First-principles data

[DFT-HSE06] AsLi₂PZn₂ [#8]: calculated Eg (direct) = 1.758 eV
[CAM-B3LYP] chalcopyrite CuBSe2 [I-42d], -1.5% uniaxial strain along [001]: calculated Eg (direct) = 5.195 eV
[DFT-HSE06] As₂CsK₂Rb₃ [#156], +2% axial strain in the [0001] direction: calculated Eg (direct) = 0.630 eV
[DFT-HSE06] Ge₂In₂STe₄ [#164] (remark: doubtful): calculated Eg (direct) = 0.722 eV
[HSEsol] In2AlN3 [P-3m1], +2.4% biaxial strain in the (0001) plane: calculated Eg (direct) = 2.030 eV
[evGW@r2SCAN] FGaMoO₄ [#129], 8 GPa: calculated Eg (direct) = 6.615 eV
[vdW-DF-C09] AgCl₆Cs₂Rh [#225]: calculated Eg (direct) = 0.484 eV
[mBEEF] O₄ScY [#8], 6 GPa: calculated Eg (direct) = 4.271 eV
[AM05] frankdicksonite (barium difluoride), (001) biaxial strain, ε = -2%: calculated Eg (direct) = 7.218 eV [lab value: unstrained BaF2 (Fm-3m): smallest direct gap 11.0 eV (far-UV reflectance)]
[GW (G0W0@r2SCAN)] As₂CaO₆ [#162]: calculated Eg (direct) = 6.872 eV
[WC] H₆RuSrZn [#160], same cell size and shape as SrRuCdH₆: calculated Eg (direct) = 2.257 eV
[revTPSS] CaO2 [C2/c], -3% biaxial strain in the (001) plane: calculated Eg (direct) = 3.295 eV
[DFT-PBEsol] Ca₂CdTe₃ [#164], same cell size and shape as Ca₂MgTe₃: calculated Eg (direct) = 1.643 eV
[HSE12] AlB₂GaN₄ [#160], 9 GPa: calculated Eg (direct) = 5.651 eV
[DFT-r2SCAN] InAl4SbAs4 [Imm2], +1.5% biaxial strain in the (001) plane: calculated Eg (direct) = 1.324 eV
[DFT-PBEsol] CuLaMgP₂ [#156]: calculated Eg (direct) = 1.139 eV
[DFT (LDA)] CdPbSr₂Te₄ [#10]: calculated Eg (direct) = 0.901 eV
[DFT-r2SCAN] As₂Ga₅InP₄ [#1]: calculated Eg (direct) = 1.450 eV
[DFT-HSE06] SeTeZn₂ [#115], +1.5% axial strain in the [001] direction: calculated Eg (direct) = 1.919 eV [lab value: unstrained ZnSe0.5Te0.5 (alloy, F-43m): band gap 2.12 eV]
[DFT-HSE06] AsCl₅Cs₂ [#107]: calculated Eg (direct) = 4.342 eV
[HLE16] Li2PtO3 [C2/m], +2.25% uniaxial strain along [100], other dimensions held: calculated Eg (direct) = 2.075 eV [lab value: unstrained Li2PtO3 (C2/m): band gap 2.3 eV (UV-visible reflectance)]
[DFT-r2SCAN] O₈Si₃Sn [#47], same cell size and shape as GeSi₃O₈: calculated Eg (direct) = 5.198 eV
[DFT-r2SCAN] AuInMg₂Se₄ [#8]: calculated Eg (direct) = 0.311 eV
[rVV10] SSe₇Sn₃Ti [#156] (remark: doubtful: the gap is so narrow that the bands may be crossed or inverted): calculated Eg (direct) = 0.348 eV
[DFT-HSE06] silver antimony disulfide [#62]: calculated Eg (direct) = 2.050 eV [lab value: AgSbS2 (miargyrite, monoclinic, Cc): band gap 1.72 eV (powder, diffuse reflectance spectroscopy)]
[LC-ωPBE] As₄MgSn₂Zn [#82]: calculated Eg (direct) = 5.477 eV
[HSE12s] BaMgSe₂ [#160]: calculated Eg (direct) = 2.763 eV
[TASK] CsPbBr3 [R-3c], +1.5% biaxial strain in the (0001) plane: calculated Eg (direct) = 3.389 eV
[DFT-HSE06] KLiPdCl6 [P312]: calculated Eg (direct) = 2.758 eV
[DFT-HSE06] GeLaNaO₄ [#129], same cell size and shape as NaLaHfO₄: calculated Eg (direct) = 2.527 eV
[DD-r2SCANH] germanium oxide [#141]: calculated Eg (direct) = 6.610 eV [lab value: GeO2 (rutile, P42/mnm): band gap 4.68 eV]
[DFT-HSE06] Ba₃O₉Sc₄ [#148], (112̄0) biaxial strain, ε = +3%: calculated Eg (direct) = 5.006 eV